SCAN predicts that zirconium tantalum carbide (ZrTaC2) in P4/mmm, tetragonal has a density of states N(E) averaged over approximately E_F ± 0.2 eV of 0.266 states/eV per atom and a ⟨v_F⟩ of 8.060 10⁵ m/s.
r²SCAN gives C15 LaPt2 a density of states N(E) averaged over approximately E_F ± 0.2 eV of 0.353 states/eV per atom.
PBE predicts that cubic Laves phase HfW2 (uniaxial strain ∥ [111]: +1%, transverse dimensions constant) has a density of states N(E) averaged over approximately E_F ± 0.2 eV of 0.436 states/eV per atom, an energy relative to the unstrained structure of 2.000 meV/atom and a uniaxial stress (tension positive) of 3.509 GPa.
r²SCAN predicts that rock-salt TaC in Fm-3m, cubic (at a pressure of 12 GPa) has a density of states N(E) averaged over approximately E_F ± 0.2 eV of 0.292 states/eV per atom, a ⟨v_F⟩ of 10.26 10⁵ m/s, a Drude ħω_p (rms average over x, y and z) of 8.630 eV and a (ρλ)_avg over directions of 6.851 10⁻¹⁶ Ω m². In the lab, TaC (Fm-3m) at ambient pressure shows a plasma energy of 7.9 eV (fit to optical phase data).
PBEsol predicts that 1T-LiTiSe2 in P-3m1 has a density of states N(E) averaged over approximately E_F ± 0.2 eV of 0.561 states/eV per atom, a ⟨v_F⟩ of 3.506 10⁵ m/s, a Drude ħω_p (rms average over x, y and z) of 3.552 eV, a bare in-plane plasma frequency ω_p,ab of 4.124 eV, an ω_p ∥ c of 1.958 eV and a (ρλ)_avg over directions of 15.27 10⁻¹⁶ Ω m².
PW91 predicts that platinum silicide (Pt2Si3) in P-3m1, trigonal has a density of states N(E) averaged over approximately E_F ± 0.2 eV of 0.451 states/eV per atom.
LDA predicts that the Ti-Ru-Cu compound Ti2RuCu in P4/mmm, tetragonal has a density of states N(E) averaged over approximately E_F ± 0.2 eV of 0.930 states/eV per atom and a ⟨v_F⟩ of 2.717 10⁵ m/s.
PBEsol gives titanium molybdenum hafnium carbide (TiMoHfC) in P63mc, hexagonal a density of states N(E) averaged over approximately E_F ± 0.2 eV of 1.144 states/eV per atom.
PBE predicts that delta′-Ti2N in I41/amd has a density of states N(E) averaged over approximately E_F ± 0.2 eV of 0.422 states/eV per atom.
PBE predicts that B2 CaCd in Pm-3m, cubic has a density of states N(E) averaged over approximately E_F ± 0.2 eV of 0.719 states/eV per atom, a Voigt–Reuss–Hill shear modulus of 19.36 GPa, a modulus of elasticity (Hill average) of 48.27 GPa, an elastic constant C11 of 46.48 GPa, an elastic constant C12 of 24.36 GPa and an elastic constant C44 of 28.16 GPa.
LDA predicts that AlB2-type ZrB2 (at a pressure of 5 GPa) has a density of states N(E) averaged over approximately E_F ± 0.2 eV of 0.100 states/eV per atom.
r²SCAN gives As1 Nb1 Si1 in P4/nmm, tetragonal (-2% (001) biaxial strain) a density of states N(E) averaged over approximately E_F ± 0.2 eV of 0.188 states/eV per atom, a Drude ħω_p (rms average over x, y and z) of 2.067 eV, a bare in-plane plasma frequency ω_p,ab of 2.222 eV, an ω_p ∥ c of 1.714 eV, a (ρλ)_avg over directions of 54.02 10⁻¹⁶ Ω m² and a (ρλ)_ab of 45.73 10⁻¹⁶ Ω m².
PBEsol predicts that O1-LiTiS2 (+1.6% (11-20) biaxial strain, out-of-plane dimension fixed) has a density of states N(E) averaged over approximately E_F ± 0.2 eV of 0.504 states/eV per atom, a ⟨v_F⟩ of 3.775 10⁵ m/s, a Drude ħω_p (rms average over x, y and z) of 3.790 eV, a (ρλ)_avg over directions of 14.62 10⁻¹⁶ Ω m², an energy relative to the unstrained structure of 4.127 meV/atom and an average of the two in-plane principal stresses (tension taken as positive) of 2.568 GPa.
PBEsol gives Heusler ScPd2In in Fm-3m, cubic a density of states N(E) averaged over approximately E_F ± 0.2 eV of 0.496 states/eV per atom, a ⟨v_F⟩ of 6.432 10⁵ m/s, a Voigt–Reuss–Hill shear modulus of 42.41 GPa, a modulus of elasticity (Hill average) of 115.3 GPa, an elastic constant C11 of 163.5 GPa and an elastic constant C12 of 123.3 GPa.
LDA gives the Ta-Ru-Ag-Al compound TaRuAgAl in I-4m2, tetragonal a density of states N(E) averaged over approximately E_F ± 0.2 eV of 0.938 states/eV per atom and a ⟨v_F⟩ of 3.208 10⁵ m/s.
r²SCAN predicts that C1 Hf2 N2 Zr1 in P-3m1, trigonal has a density of states N(E) averaged over approximately E_F ± 0.2 eV of 0.265 states/eV per atom, a Voigt–Reuss–Hill shear modulus of 183.4 GPa, a modulus of elasticity (Hill average) of 446.6 GPa, an elastic constant C11 of 503.4 GPa, an elastic constant C12 of 134.2 GPa and an elastic constant C13 of 154.8 GPa.